formula	symmetry	theory	calculated electronic band gap [eV]	experiment
lead metastannate	P4mm, no. 99	HSE06	2.64	PbSnO3 (Fd-3m): band gap = 2.8 eV (powder, UV-vis diffuse reflectance)